Cs4Ge(P2S6)2 (C2/c): theory against experiment

Volume. Calculations give 29.19 Å³/atom with r2SCAN+rVV10. Measurements give 29.64 Å³/atom (293 K, diffraction).